Computed values

Task: estimate the MACE-MPA-0 (machine-learned potential) result for tetragonal Ni₄PtAl₅ [No. 123].
Answer: shear modulus (Hill average) 61.16 GPa, Young's modulus (Hill average) 164.6 GPa, elastic constant C11 221.2 GPa, elastic constant C12 150.3 GPa, elastic constant C13 163.4 GPa and elastic constant C33 206.7 GPa
Measurements on Ni4PtAl5 (alloy, Pm-3m) find a Young's modulus of 184 GPa (scanning acoustic microscopy and depth-sensing indentation).

Q: What does r2SCAN give for cubic Mn₄Ni₄BiSb₃ [No. 215]?
A: The density of states within about 0.4 eV of the Fermi level is 0.288 states/eV per atom, the shear modulus (Hill average) is 52.06 GPa, the Young's modulus (Hill average) is 134.0 GPa, the elastic constant C11 is 170.5 GPa, the elastic constant C12 is 71.94 GPa and the elastic constant C44 is 53.98 GPa.

Task: estimate the MS-B86bl result for cubic AuPbSb [No. 216].
Answer: density of states within about 0.2 eV of the Fermi level 0.307 states/eV per atom and mean Fermi velocity 7.268 10⁵ m/s

Q: What does HSE06 give for hexagonal SrHOI [No. 186]?
A: The calculated band gap is 4.6 eV.